Simulation summary

| Compound | Space group | experiment | Theory | Mean atomic volume [Å^3/atom] |
|---|---|---|---|---|
| TaWS4 | Cm | - | PBE+D3(BJ) | 18 |
| W3Fe3Ge2 | Pmmm | - | DFT (PBE) | 14 |
| Ge3Si3N8 | R-3m | - | DFT (PBEsol) | 9 |
| Zn2SSe | P3m1 | - | PET-OMat-S (machine-learned potential) | 22 |
| L10 CoPt | P4/mmm | volume 13.34 Å³/atom (diffraction) | EAM (force field) | 13 |
| CoSbS | P213 | CoSbS (Pmn21): volume 17.15 Å³/atom (diffraction) | PET-OMat-S (machine-learned potential) | 17 |
| ZnNiTe2 | P-3m1 | - | DFT (PBE) | 21 |
| PtCuTe2 | P4/mmm | - | DFT (PBEsol) | 20 |
| Fe4Pt4NiPd3 | P1 | - | DFT (PBE) | 14 |
| Mg6Sb3As | R-3m | - | r2SCAN meta-GGA | 27 |
| HgCd2S2Se | P3m1 | - | MACE-MPA-0 (machine-learned potential) | 28 |
| In2AlGaP4 | Pm | - | DFT (PBEsol) | 23 |
| aluminium nitride | - | volume 10.43 Å³/atom (diffraction) | r2SCAN meta-GGA | 10 |
| Ti3CN2 | Immm | - | PET-MAD-S 1.6 (machine-learned potential) | 10 |
| TaNbC2 | C2/m | - | SevenNet-0 (machine-learned potential) | 11 |
| AlInGa2O6 | R3 | - | SevenNet-0+D3(BJ) (machine-learned potential) | 10 |